Computed values

At the PET-OMat-S (machine-learned potential) level, BaZnMnO4 (space group Fmm2) shows a cell volume per atom of 14.4 Å^3/atom.
According to GAM, hexagonal SnBiCu₆ (space group P6̄m2) has a cell volume per atom of 15.8 Å^3/atom.
At the r2SCAN level, Ca2LiGe3Al4 (space group P-4m2) shows a cell volume per atom of 19.9 Å^3/atom.
According to rVV10, C5H7Cl2N5 (space group Pnma) has a cell volume per atom of 10.7 Å^3/atom. Experiment gives C5H7Cl2N5 (Pnma) a volume of 10.73 Å³/atom (150 K, diffraction).
At the r2SCAN level, hexagonal SnV (space group P6/mmm) (+2% biaxial strain in the (10-10) plane) shows a cell volume per atom of 20.3 Å^3/atom.
According to PET-OMat-S (machine-learned potential), tetragonal NiMn₄Ta₅ (space group P4/mmm) (at 8 GPa) has a cell volume per atom of 13.9 Å^3/atom.
According to PBEsol, trigonal Cu₄Co₃Ta₃ (space group P3m1) has a cell volume per atom of 13.4 Å^3/atom.
At the OFR2 level, cubic Fe₃CrS₄ (space group P4̄3m) (remark: doubtful) shows a cell volume per atom of 18.1 Å^3/atom.
According to GFN1-xTB (tight binding), tetragonal GeBi₂Te₄ (space group I4̄m2) has a cell volume per atom of 29.2 Å^3/atom. Experiment gives GeBi2Te4 (R-3m) a volume of 29.61 Å³/atom (diffraction).
At the OFR2 level, cubic CaH₂ (space group Fm3̄m) shows a cell volume per atom of 12.8 Å^3/atom. As measured, CaH2 (Pnma) has a volume of 12.23 Å³/atom (293 K, diffraction).
According to MS1, orthorhombic IrRuNb₂O₈ (space group Imm2) has a cell volume per atom of 11.3 Å^3/atom.
At the r²SCAN+rVV10 level, PbHgSe2 (space group Amm2) (at 2 GPa) shows a cell volume per atom of 25.1 Å^3/atom.
At the PET-OMat-S (machine-learned potential) level, tetragonal Ti₂SrPbO₆ (space group P4/mmm) (at 6 GPa) shows a cell volume per atom of 12.0 Å^3/atom.
At the PBEsol level, Cs2RbNbOF5 (space group I4mm) (+1% biaxial strain in the (100) plane) shows a cell volume per atom of 20.6 Å^3/atom.
According to LDA, BeCu2GeSe4 (space group I-4) has a cell volume per atom of 19.3 Å^3/atom.
At the GFN1-xTB (tight binding) level, monoclinic SiC (space group P2₁/m) (at 2.5 GPa) shows a cell volume per atom of 11.1 Å^3/atom. In experiments on SiC (R3m) at ambient pressure, the volume is 10.33 Å³/atom (diffraction).
At the PBEsol level, hexagonal GaNiAuSc (space group P6₃mc) shows a cell volume per atom of 15.9 Å^3/atom.
According to r2SCAN, LuB2C2 (space group P4/mbm) has a cell volume per atom of 9.7 Å^3/atom. Experiment gives it a volume of 9.76 Å³/atom (diffraction).
At the PBEsol level, tetragonal Ga₂CS (space group P4̄m2) shows a cell volume per atom of 15.6 Å^3/atom.
At the HSE06 level, bcc Cu shows a cell volume per atom of 12.0 Å^3/atom. Experiment gives Cu (Fm-3m) a volume of 11.81 Å³/atom (diffraction).
According to N12, TiV3Co4Ge4 (space group Pm) has a cell volume per atom of 12.6 Å^3/atom.
According to r²SCAN-L, tetragonal ZnIr₂Sc₃ (space group P4/mmm) has a cell volume per atom of 17.3 Å^3/atom.
At the PET-OMat-S (machine-learned potential) level, tetragonal Bi₂NiGd (space group P4/nmm) shows a cell volume per atom of 24.7 Å^3/atom.
According to PBEsol, monoclinic Cu₂Au₈Mn (space group C2/m) (+0.75% biaxial strain in the (100) plane) has a cell volume per atom of 15.8 Å^3/atom.
At the MACE-MPA-0 (machine-learned potential) level, Sc6HfZr (space group Pmm2) shows a cell volume per atom of 23.3 Å^3/atom.
According to SevenNet-0 (machine-learned potential), monoclinic Nb₂Sr₂O₇ (space group C2/m) has a cell volume per atom of 18.5 Å^3/atom. Experimentally, Nb2Sr2O7 (Cmc21) has a volume of 13.58 Å³/atom (diffraction).
According to r2SCAN, tetragonal SnCuAu₂ (space group P4/mmm) has a cell volume per atom of 17.4 Å^3/atom.
According to rev-vdW-DF2, rhombohedral Sb₃AsS₃ (space group R3̄m) (+0.75% biaxial strain in the (0001) plane) has a cell volume per atom of 25.1 Å^3/atom.
At the GFN1-xTB (tight binding) level, hexagonal BN (space group P6̄m2) (+2% uniaxial strain along [1-100]) shows a cell volume per atom of 9.4 Å^3/atom. Experimentally, unstrained BN (F-43m) has a volume of 5.91 Å³/atom (diffraction).
According to PBEsol, monoclinic Na₂GeN₂ (space group C2/m) has a cell volume per atom of 16.2 Å^3/atom.
At the HSE06 level, monoclinic In₂SrBa₂As₄ (space group C2/m) (+0.8% biaxial strain in the (001) plane) shows a cell volume per atom of 30.6 Å^3/atom.
At the r²SCANh level, orthorhombic ZnPb₃Se₂Te₂ (space group Pmm2) shows a cell volume per atom of 31.1 Å^3/atom.